Simulation summary

Within r2SCANh, C7H5NO5 (P-1) (+1.5% biaxial strain in the (001) plane) is found to have a calculated E_g^dir of 3.512 eV.
ZrTiPd2 (P4/mmm) was studied in HSE06, where its density of states within about 0.2 eV of the Fermi energy equals 0.614 states/eV per atom and its mean Fermi speed equals 5.121 10⁵ m/s.
Within HSE06, SnHgCu2STe3 (Cm) (+3% uniaxial strain along [010], other dimensions held) (remark: doubtful) is found to have a calculated E_g^dir of 0.316 eV.
Ni4Au2CuAgPb8 (C2/m) (at 3 GPa) was studied in MACE-MPA-0 (machine-learned potential), where its volume per atom equals 21.3 Å3/atom.
Pt2Y2O5 (P4_2/m) was studied in PBEsol, where its compression modulus equals 163 GPa.
In2GaAlN4 (Amm2) (+1% uniaxial strain along [100], other dimensions held) was studied in B3PW91, where its calculated E_gap equals 2.13 eV.
Within PET-OMat-S+D3(BJ) (machine-learned potential), fcc Ar (Fm-3m) (at 6 GPa) is found to have a volume per atom of 28.4 Å3/atom.
Within HSE12s, CrLaCl2F4 (I4/mmm) (+2% biaxial strain in the (001) plane, other dimensions held) is found to have a calculated E_gap of 4.68 eV.
HgCaBaP2 (P1) (P1 order with 64% unlike pairs) was studied in LDA (remark: doubtful: it includes the strain energy of another functional's geometry), where its heat of formation equals -0.96 eV atom⁻¹.
C26H12Se8 (P-1) was studied in r2SCAN+D3(BJ) (remark: doubtful), where its reciprocal of the direction-averaged inverse hole effective mass equals 2.697 m_e.
Within MACE-MPA-0+D3(BJ) (machine-learned potential), C7H4NiO2S7 (C2/c) (at 2 GPa) is found to have a volume per atom of 14.4 Å3/atom. When C7H4NiO2S7 (C2/c) at ambient pressure is measured, the volume is 15.38 Å³/atom (diffraction).
Within PET-OMat-S (machine-learned potential), Sc2Se2Te (Immm) (remark: without LO-TO splitting) is found to have a highest Γ-point phonon frequency of 244 1/cm.